Computed values

Q: What does N12-SX give for MoO3-II in P21/m?
A: The calculated width of the largest electronic gap close to E_F is 3.472 eV and the calculated E_LUMO − E_HOMO is 3.472 eV.
Experiment gives MoO3 (orthorhombic alpha-MoO3, Pnma) a band gap of 3.2 eV.

Q: What does MS-PBEl give for the (100) facet of AsBBaIr2 in I4mm (11.9-Å-thick slab)?
A: The N(E) within ~0.2 eV of E_F is 0.357 states/eV per atom.

Task: estimate the PBEsol result for a Cl_S center (site 1 of 2) in a sheet of I2S2Ti (sublattice concentration 1/12).
Answer: energy of substitution 0.40 eV

Task: estimate the r²SCAN result for a neutral Y-on-Ga antisite (8-fold site) in Y2Pt4InGa3 in P-4m2 (30-atom cell, from the pure elements).
Answer: E_f 0.08 eV

Q: What does PBEsol give for HoPtSi in Pnma?
A: The ΔE_f is -1.20 eV/atom.

Task: estimate the HSE06 result for a neutral V_La center (next to 6 Al, 2 Au and 3 La) in Al3AuLa3 in C2/m (supercell size: 42 atoms, reference: pure elements) (remark: doubtful: it includes the strain energy of another functional's geometry).
Answer: E_f 1.99 eV

Task: estimate the PBEsol result for the (001) surface of BaSiO3 in P212121 (6.2 Å film).
Answer: surface energy per unit area 0.43 J/m2

Q: What does PBEsol give for a Sn_Si center in Au3BaSi in P21/m (sublattice concentration 1/6)?
A: The N(E) within ~0.4 eV of E_F is 0.370 states/eV per atom.

Task: estimate the PBEsol result for a neutral V_Se center in Cu2Se2SnTe2Zn in Fmm2 (32-atom host supercell).
Answer: N(E) within ~0.4 eV of E_F 0.178 states/eV per atom

Q: What does PBEsol give for AlAs2Ga4P3 in R3m?
A: The hole conductivity effective mass (directional harmonic mean) is 0.168 m_e, the isotropic shear modulus μ (Hill approximation) is 47.55 GPa, the Young's modulus (Voigt–Reuss–Hill average) is 118.8 GPa, the stiffness matrix element C11 is 151.0 GPa and the stiffness matrix element C12 is 47.59 GPa.

Q: What does r²SCAN+D3(BJ) give for a C_In center (site 2 of 2) in In2Te5 in P1 (sublattice concentration 1/8)?
A: The unit-cell parameter a is 4.332 Å, the unit cell dimension b is 8.526 Å, the unit-cell parameter c is 13.61 Å, the average distance from the impurity site to the 4 nearest atoms is 2.281 Å and the ΔV_atom/V_atom is -1.510 %.

Task: estimate the HSE06 result for CsHgNaTe2 in I-4m2.
Answer: unit-cell parameter a 4.820 Å, unit-cell parameter c 15.86 Å, mass density 5.511 g/cm³, mean distance to the closest neighbouring atom 3.192 Å and minimum atomic pair distance r_min 2.972 Å

Task: estimate the PBEsol result for a neutral Cl_S center in Cl6K2S in Fm-3m (36-atom host supercell) (remark: doubtful: the moment doesn't fit the electron count, so bands are partly filled on this k-mesh).
Answer: M_tot per cell 0.748 μ_B and highest spin magnetic moment among all atomic sites 0.212 μ_B

Q: What does r²SCAN give for Cd substituting for Ga in SrAu2ZnGa in I-4m2 (1 in 5)?
A: The N(E) within ~0.4 eV of E_F is 0.431 states/eV per atom.

Q: What does HSE06 give for Co2Cs4F2S3Se in Cm?
A: The average distance d_avg from S to the 3 nearest atoms is 2.389 Å and the average distance d_avg from Se to the 3 nearest atoms is 2.456 Å.

Q: What does r²SCAN+rVV10 give for a Li_Si center (site 1 of 2) in orthorhombic FeSi2 (sublattice concentration 1/16) (remark: doubtful: the moment doesn't fit the electron count, so bands are partly filled on this k-mesh)?
A: The calculated E_LUMO − E_HOMO is 0.000 eV.